Simulation summary

[HSE06 hybrid DFT] NaSbP₂Se₆ [P2₁, monoclinic]: theoretical energy gap = 2.45 eV
[r2SCAN meta-GGA] LiTiO(BO₃) [P3c1, trigonal]: ΔE_f = -2.75 eV per atom
[HSE06 hybrid DFT] La₂ZnO₂S₂ [P4₂/nmc, tetragonal]: theoretical energy gap = 3.54 eV
[r2SCAN meta-GGA] SbSeI (antimony selenoiodide) [C2/m, monoclinic]: electronic part of the relative permittivity (ε_el) = 8.17, lowest zone-centre optical mode frequency = 39 cm⁻¹, highest Γ-point phonon frequency including LO–TO splitting = 218 cm⁻¹, Δn (in-plane) = 0.429
[DFT (PBEsol)] Ni3Si7P10 [Pmm2]: fully quasi-harmonic average linear thermal expansivity at 300 K using the PBEsol functional = 3.2 ppm/K, degree of compensation of positive thermal expansion by NTE modes at T = 300 K, calculated with PBEsol = 42 %
[r²SCAN+rVV10] KI₃Cl₂ [P2/c, monoclinic]: ΔE_f = -0.84 eV per atom
[r²SCAN with independent particles and G0W0's gap, at long wavelengths] CaAs₂O₆ [P-31m, trigonal]: long-wavelength birefringence in the independent-particle approximation = 0.048, static refractive index in the independent-particle approximation = 1.77 [experiment: refractive index 1.635 (at 589 nm, greatest principal value)]
[a calculation of effective masses (r²SCAN on HSE06's structure, without spin-orbit coupling)] BaPbGa₄O₈ [Imm2, orthorhombic]: average hole effective mass (r2SCAN) = 6.35 m0, electron density-of-states effective mass = 2.82 m0, electron effective mass in the lightest direction = 1.25 m0, effective electron mass m_n* in the direction of largest mass = 3.12 m0, energy separation to the next conduction band at the CBM = 1.33 eV, DOS effective mass m_d* for holes = 7.42 m0
[r2SCAN meta-GGA] Ba₂Zr₂O₅ [P4/mmm, tetragonal]: lowest plasma energy ħω_p over all polarisations = 1.51 eV, flat-surface absorptance averaged over the solar spectrum = 77 %, −ε′/ε″ (633 nm) = 0.00, reflectivity at 633 nm = 25 %, daylight transmittance at a film thickness of 10 nm = 83 %, 633 nm reflectivity contrast between light polarizations = 40 points
[r2SCAN meta-GGA] NaPtH₃ [Pm-3m, cubic]: net magnetization = 0.00 Bohr magnetons per atom
[Boltzmann equation in PET-MAD, on a structure that the potential relaxed and DFT didn't] La₆WO₁₂ [R-3, rhombohedral], temperature: 300: average κ_L at 300 K (MLIP, BTE) = 2.84 W/m·K, lattice contribution to the thermal conductivity at 300 K, maximum over all directions (Boltzmann transport, machine-learnt potential) = 3.22 W/m·K, smallest eigenvalue of κ_lat (ML potential, phonon BTE, T = 300 K) = 2.64 W/m·K, κ_L anisotropy (max/min) at 300 K from the phonon BTE with an ML potential = 1.22, directionally averaged lattice thermal conductivity κ_L of the isotopically pure crystal at 300 K from the phonon BTE with an ML potential = 2.84 W/m·K, mean frequency-normalised phonon linewidth at 300 K from MLIP-based Boltzmann transport = 3.5 %
[HSE06 hybrid DFT] NaAlH₄ (sodium alanate) [I4₁/a, tetragonal]: theoretical minimum direct band gap = 5.97 eV
[HSE06 hybrid DFT] Mg₂Mn₃Se₃S₂ [I4/mmm, tetragonal]: theoretical energy gap = 2.42 eV
[r²SCAN+rVV10 with independent particles and r²SCAN+rVV10's gap, at long wavelengths] Cd₂SeI₂ [R-3m, rhombohedral]: long-wavelength birefringence in the independent-particle approximation = 0.048, static refractive index in the independent-particle approximation = 2.63
[r2SCAN meta-GGA] Li3Pd4Pb [P4/mmm], wavelength: 633, thickness: 10: chroma = 5, flat-surface absorptance averaged over the solar spectrum = 31 %, daylight transmittance at a film thickness of 10 nm = 33 %, bandwidth of hyperbolic dispersion = 0.00 eV, 633 nm reflectivity contrast between light polarizations = 8 points
[PBEsol+DMFT at 600 K] FeO (iron(II) oxide) [Immm, orthorhombic], double counting: following, kelvin: 600: relative DMFT spectral weight of the magnetic ions at the poorer gap edge (taken as 0 for no gap or a gap set by a wide band) = 0.0 %
[r²SCAN+rVV10] Na₂AgBi [P6₃/mmc, hexagonal]: net magnetization = 0.00 Bohr magnetons per atom
[DFT (PBEsol)] SrCuSi₃ [I4mm, tetragonal]: logarithmic average phonon frequency ω_log = 21.3 meV, electron–phonon coupling constant times mean square phonon energy = 239 meV²
[r2SCAN meta-GGA] KSrNbO4 [P4/nmm] (remark: without LO-TO splitting): top zone-centre optical mode = 804 cm⁻¹
[r2SCAN meta-GGA] Mg₂AgGe [Fm-3m, cubic]: flat-surface absorptance averaged over the solar spectrum = 26 %, −ε′/ε″ (250 nm) = 1.67, reflectivity at 250 nm = 70 %, daylight transmittance at a film thickness of 10 nm = 19 %
[PET-MAD, anharmonic (SCPH), on a structure that the potential relaxed and DFT didn't] GeB5O7F3 [Cc], temperature: 300: static frequency of the softest supercell mode at 300 K from SCPH with an MLIP = 37 cm⁻¹, static ω of the softest cell-doubling phonon (T = 300 K, SCPH, ML potential) = 37 cm⁻¹, lowest static optical phonon frequency at Γ, if that mode is polar (SCPH, ML potential, 300 K) = 37 cm⁻¹, SCPH anharmonicity parameter σ at T = 300 K with quantum nuclear motion, using a machine-learning interatomic potential = 0.24, MLIP-based SCPH lattice vibrational free energy at 300 K = 91.9 meV atom⁻¹, dynamical stabilization temperature (SCPH, machine-learned potential) = 0.0 K
[r²SCAN+rVV10] Cs₂PdP₂ [Cmcm, orthorhombic]: volume per atom = 31.1 Å³ per atom
[r2SCAN meta-GGA] CaLaRh₂P₂ [Imm2, orthorhombic]: calculated density = 6.21 g/cm3, E_compound − E_competing phases = 29 meV atom⁻¹, DOS at E_F = 0.57 per eV per atom
[r²SCAN+rVV10] CsLiTlVO₄ [Cmc2₁, orthorhombic]: theoretical energy gap = 4.22 eV
[DFT (PBE)] MgMoPt [F-43m, cubic]: volume per atom = 18.7 Å³ per atom
[r2SCAN meta-GGA] Lu₃Al₂F₁₅ [P2/c, monoclinic]: calculated density = 4.50 g/cm3, E_compound − E_competing phases = 57 meV atom⁻¹, E_coh = 5.79 eV per atom
[the Hubbard-I limit (on PBEsol, with multiplets scaled to measurement)] YbTiN2 [R-3m]: valence state of the f-block ion (Hubbard-I limit) = 3, Hubbard-I charge-transfer energy Δ_CT (filled bands → f shell) = 1.3 eV
[HSE06 hybrid DFT] Sc₂WN₄ [Fd-3m, cubic]: theoretical energy gap = 1.96 eV
[r2SCAN meta-GGA] Na2SO4 [C2]: theoretical minimum direct band gap = 6.13 eV
[r²SCAN+D4] ICl [P21/c]: calculated density = 3.86 g/cm3, E_compound − E_competing phases = -15 meV atom⁻¹ [experiment: density 3.85 g/cm³ (298 K)]
[r2SCAN meta-GGA] ThCdAsN [P4/nmm, tetragonal]: CBM effective mass = 0.22 m0
[r²SCAN, from the optical spectrum] CaRhIn2 [Cmcm]: ħω_p (Drude) = 4.74 eV